Calculated properties

Mg1 Na2 Sn1 [P6₃/mmc], +1% uniaxial deformation along [0001] by MACE-MPA-0+D3(BJ) (machine-learned potential) -> E_strained − E_unstrained 0.351 meV per atom, tension-positive uniaxial stress 0.425 GPa
Al2 Co1 [P-3m1], at p = 2 GPa by PBEsol (remark: without LO-TO splitting) -> highest Γ-point phonon frequency 360 cm-1
4H-Si [P6₃/mmc] by MEAM (force field) -> elastic stiffness constant C44 58.42 GPa, polycrystalline Poisson's ratio ν (Hill average) 0.166, empirical-model Hv 13.12 GPa, speed of sound (longitudinal, polycrystalline) 9.664 km/s, polycrystalline transverse sound velocity 6.118 km/s, Debye temperature derived from elastic moduli 737.0 K; vs measured: Si (Fd-3m): longitudinal speed of sound 9050 m/s (average value), transverse speed of sound 5.39 km/s (single crystal), Debye temperature 645 K (single crystal, 280 K); Si (cubic, Fd-3m): Poisson's ratio 0.28; Si (diamond, Fd-3m): Knoop hardness 1150 kgf/mm² (300 K)
Al2 N4 Sc1 Y1 [Fmmm] by r2SCAN (remark: doubtful: it includes the strain energy of another functional's geometry) -> relative energy taking the Pmm2 atomic ordering with 46% unlike-species pairs as zero 31.99 meV per atom
Mo1 N2 Zr1 [P-6m2] by LDA -> D(E) averaged from about 0.2 eV below to about 0.2 eV above EF 0.270 states/eV per atom, avg. Fermi velocity vF 2.491 10⁵ m/s
4H-SnS2 [P63mc] by PET-OMat-S+D3(BJ) (machine-learned potential) -> V/N 23 Å³ per atom
w-InN, (0001) biaxial strain, ε = -1.5% by GFN1-xTB (tight binding) -> V/N 17 Å³ per atom; vs measured: unstrained InN (P63mc): volume 15.39 Å³/atom (diffraction)
Ag1 Fe1 Li4 O4 [Aea2] by PBE+U -> a-axis lattice constant 4.919 angstrom, lattice constant b 9.251 angstrom, unit-cell parameter c 9.736 angstrom